First-principles data

Task: estimate the G0W0 with the Bethe-Salpeter equation (from r2SCAN) result for Li2La8Si6O24(O2) (P-3).
Answer: calculated optical gap E_opt from G_0W_0 plus the Bethe-Salpeter equation 4.21 eV, lowest zero-momentum exciton energy E_X (G0W0/BSE) 4.26 eV and calculated electron–hole binding energy counted in the optical gap E_opt 1.65 eV

Task: estimate the G0W0 with the Bethe-Salpeter equation (from r2SCAN) result for LaInTi2Sb2O12 (P2/c) (remark: estimated for the indirect exciton, with the direct one at 4.43 eV).
Answer: calculated optical gap E_opt from G_0W_0 plus the Bethe-Salpeter equation 4.35 eV

Task: estimate the G0W0 with the Bethe-Salpeter equation (from r2SCAN) result for TiV2MoO10 (Pc) (remark: estimated for the indirect exciton, with the direct one at 3.09 eV).
Answer: calculated optical gap E_opt from G_0W_0 plus the Bethe-Salpeter equation 2.92 eV

Task: estimate the G0W0 with the Bethe-Salpeter equation (from r2SCAN) result for Al2Ge5O13 (P-1).
Answer: calculated optical gap E_opt from G_0W_0 plus the Bethe-Salpeter equation 5.06 eV, lowest zero-momentum exciton energy E_X (G0W0/BSE) 5.06 eV and calculated electron–hole binding energy counted in the optical gap E_opt 0.31 eV

Task: estimate the G0W0 with the Bethe-Salpeter equation (from r2SCAN) result for Y2ThSiON4 (I4/mcm).
Answer: calculated optical gap E_opt from G_0W_0 plus the Bethe-Salpeter equation 3.20 eV, lowest zero-momentum exciton energy E_X (G0W0/BSE) 3.20 eV and calculated electron–hole binding energy counted in the optical gap E_opt 0.17 eV

Task: estimate the G0W0 with the Bethe-Salpeter equation (from r2SCAN) result for inverse spinel dicadmium stannate (Imma).
Answer: calculated optical gap E_opt from G_0W_0 plus the Bethe-Salpeter equation 1.88 eV, lowest zero-momentum exciton energy E_X (G0W0/BSE) 1.91 eV and calculated electron–hole binding energy counted in the optical gap E_opt 0.16 eV

Task: estimate the G0W0 with the Bethe-Salpeter equation (from r2SCAN) result for SrHfO3 (Pnma).
Answer: calculated optical gap E_opt from G_0W_0 plus the Bethe-Salpeter equation 6.01 eV, lowest zero-momentum exciton energy E_X (G0W0/BSE) 6.05 eV and calculated electron–hole binding energy counted in the optical gap E_opt 0.54 eV
In experiments on SrHfO3 (Pnma), the band gap is 6.1 eV (film, spectroscopic ellipsometry).

Q: What does G0W0 with the Bethe-Salpeter equation (from r2SCAN) give for Na2C2O4 (P21/c)?
A: The calculated optical gap E_opt from G_0W_0 plus the Bethe-Salpeter equation is 4.21 eV, the lowest zero-momentum exciton energy E_X (G0W0/BSE) is 4.21 eV and the calculated electron–hole binding energy counted in the optical gap E_opt is 3.33 eV.

Q: What does G0W0 with the Wannier-Mott model (from r2SCAN) give for W3Te2Se4 (Cm) (remark: estimated for the indirect exciton, with the direct one at 1.64 eV, and with the binding by the Wannier-Mott model)?
A: The calculated optical gap E_opt from G_0W_0 plus the Bethe-Salpeter equation is 1.39 eV.

Task: estimate the G0W0 with the Wannier-Mott model (from r2SCAN) result for cubic K2Sn2O3 (remark: with the binding by the Wannier-Mott model).
Answer: calculated optical gap E_opt from G_0W_0 plus the Bethe-Salpeter equation 2.51 eV and lowest zero-momentum exciton energy E_X (G0W0/BSE) 2.56 eV

Task: estimate the G0W0 with the Wannier-Mott model (from r2SCAN) result for BeTe (F-43m) (remark: estimated for the indirect exciton, with the direct one at 5.01 eV, and with the binding by the Wannier-Mott model).
Answer: calculated optical gap E_opt from G_0W_0 plus the Bethe-Salpeter equation 3.17 eV
When it is measured, the band gap is 2.8 eV (indirect).

Q: What does G0W0 with the Wannier-Mott model (from r2SCAN) give for chalcopyrite lithium gallium ditelluride (remark: estimated for the indirect exciton, with the direct one at 2.99 eV, and with the binding by the Wannier-Mott model)?
A: The calculated optical gap E_opt from G_0W_0 plus the Bethe-Salpeter equation is 2.90 eV.
When LiGaTe2 (I-42d) is measured, the band gap is 2.41 eV.

Task: estimate the G0W0 with the Bethe-Salpeter equation (from r2SCAN) result for PbGe2O5 (P21/c) (remark: estimated for the indirect exciton, with the direct one at 4.99 eV).
Answer: calculated optical gap E_opt from G_0W_0 plus the Bethe-Salpeter equation 4.65 eV

Q: What does G0W0 with the Wannier-Mott model (from r2SCAN) give for GaP6N11 (Cm) (remark: with the binding by the Wannier-Mott model)?
A: The calculated optical gap E_opt from G_0W_0 plus the Bethe-Salpeter equation is 3.48 eV and the lowest zero-momentum exciton energy E_X (G0W0/BSE) is 3.50 eV.